Simulation summary

AlInS₂Se (Cc, monoclinic); r2SCAN meta-GGA; volume 27.7 Å³ per atom
CsH₂KS₂ (Pm, monoclinic), -2% equibiaxial strain in (100); r2SCAN meta-GGA; lowest optical phonon at the zone centre (negative if imaginary) 18.17 cm⁻¹; mean electronic relative permittivity 2.713; long-wavelength refractive index (mean over directions) 1.647
AgAuAl2O4 (P-6m2), at 10 GPa; PET-MAD-S 1.6 (machine-learned potential); mean lattice thermal conductivity at 300 K 56.27 W/(m K); lattice thermal conductivity across the c axis at 300 K 67.65 W/(m K); lattice thermal conductivity along the c axis at 300 K 33.49 W/(m K); mean lattice thermal conductivity at 300 K with a single isotope of each element 56.76 W/(m K)
AgAuGa₄In₂La₂ (C2, monoclinic), +0.8% equibiaxial strain in (001); PET-OMat-S (machine-learned potential); energy relative to the unstrained cell 1.098 meV/atom; mean in-plane stress, positive in tension 0.970 GPa
BaCdCu₂Zn (I4̄m2, tetragonal); DFT (PBEsol) (remark: doubtful: it relaxed to a cell whose proportions differ from the given one's by over 8%); bulk modulus 56 GPa
Fe₂S₃Y (P3̄m1, trigonal); TM (remark: not the ground state); calculated band gap 0.00 eV
ScInGa2N4 (R-3m), +1.2% biaxial strain in the (0001) plane; PBEsol on HSE06 bands with spin–orbit coupling; electron mobility at 300 K (mean over directions) 432.5 cm²/(V s); electron mobility at 300 K (in the strained plane, on average) 428.2 cm²/(V s); electron mobility at 300 K (normal to the strained plane) 441.0 cm²/(V s); hole mobility at 300 K (mean over directions) 63.39 cm²/(V s); hole mobility at 300 K (in the strained plane, on average) 51.86 cm²/(V s); hole mobility at 300 K (normal to the strained plane) 86.44 cm²/(V s)
BiSeCl (R3m); DD-PBE0; calculated smallest direct gap 1.973 eV
Ba₃Sn₂SrTe₆ (Cm, monoclinic); HISS; calculated band gap 2.10 eV
ScInAlN3 (P3m1), +2% biaxial strain in the (0001) plane; RS-DDH; calculated smallest direct gap 3.122 eV
AgAlCo₂ (Fmmm, orthorhombic); MACE-MPA-0 (machine-learned potential); highest zone-centre vibration of the computed cell 300.4 cm⁻¹
AuLa₂Rh (R3m, rhombohedral); DFT (PBEsol); resistivity at 300 K 59.6 μΩ cm
NbSi (P2₁3, cubic); HSE06 hybrid DFT; calculated band gap 0.00 eV
HfPtGa (P-6m2); r2SCAN meta-GGA; lowest optical phonon at the zone centre (negative if imaginary) 90.99 cm⁻¹
CsKH2 (R3m); MACE-MPA-0+D3(BJ) (machine-learned potential); volume 25.6 Å³ per atom
NaLiCdTiO4 (I-4), +1.5% biaxial strain in the (001) plane; r2SCAN meta-GGA; calculated smallest direct gap 4.179 eV
H₄PtSr₂ (I4/mmm, tetragonal); BEEF-vdW; calculated smallest direct gap 1.355 eV
moganite (O₂Si); MACE-MPA-0 (machine-learned potential); formation energy -2.97 eV per atom [expt.: O2Si (P3221): formation enthalpy -910.6 kJ/mol (298.15 K, CODATA key value)]
BrFr₆IO₂ (P6̄m2, hexagonal); r2SCAN meta-GGA; volume 42.3 Å³ per atom
Co₂FeGa (Fm3̄m, cubic); r2SCAN meta-GGA; lattice constant a 5.671 Å; density 8.865 g/cm³; mean distance to the nearest neighbour 2.456 Å; shortest distance from Co to its first shell of neighbours 2.456 Å; longest distance from Co to its first shell of neighbours 2.456 Å [expt.: a = 5.741 Å (polycrystal, 295 K, powder X-ray diffraction)]
GeMnRhTi (F4̄3m, cubic), (001) biaxial strain, ε∥ = +1.6%, ε⊥ = 0; DFT-LDA (remark: without LO-TO splitting); highest zone-center phonon frequency 259 cm⁻¹
AsNbPTa (Imm2, orthorhombic); DFT (PBEsol); density of states within about 0.2 eV of the Fermi level 0.146 states/eV per atom; shear modulus (Hill average) 111.4 GPa; Young's modulus (Hill average) 281.3 GPa; resistivity times mean free path, ρλ (mean over directions) 96.42 10⁻¹⁶ Ω m²; Poisson's ratio (Hill average) 0.263; longitudinal speed of sound in a polycrystal 5.975 km/s
AgZn₂Zr₃ (P4/mmm, tetragonal); r2SCAN meta-GGA (remark: doubtful: it relaxed to a cell whose proportions differ from the given one's by over 8%); formation energy -0.21 eV per atom
calcite CaCO3 (R-3c), +0.75% biaxial strain in the (10-10) plane; GW (G0W0 from HSE06); calculated smallest direct gap 8.992 eV